DFT results

1. vacancy-ordered double perovskite Cs2TeBr6 in Fm-3m, on the lattice of Cs2TeCl6: OFR2 computed smallest direct gap 2.042 eV
2. bismuth oxyselenide in I4/mmm: CAM-B3LYP computed smallest direct gap 4.783 eV
3. HfSn2O6 in Cm: TPSSh computed smallest direct gap 3.371 eV
4. Au2 Ba1 O4 in I4₁/a, uniaxially strained by +2.4% along [001]: PBE0 computed smallest direct gap 3.698 eV
5. B8 barium oxide: optB88-vdW computed smallest direct gap 2.505 eV [experiment: BaO (NaCl type, Fm-3m): smallest direct gap = 3.98 eV (single crystal, 2 K, direct gap at X point)]
6. LiO in Pnma: HSE06 computed smallest direct gap 5.337 eV [experiment: LiO (P63/mmc): optical gap = 3.0 eV (powder, 295 K, UV/Vis diffuse reflectance)]
7. Ga2O3 in R3m: BEEF-vdW computed smallest direct gap 1.718 eV [experiment: Ga2O3 (β, C2/m): smallest direct gap = 4.9 eV (ARPES)]
8. calcium orthogermanate in Fddd, same cell size and shape as Sr₂GeO₄: HSE06 computed smallest direct gap 4.922 eV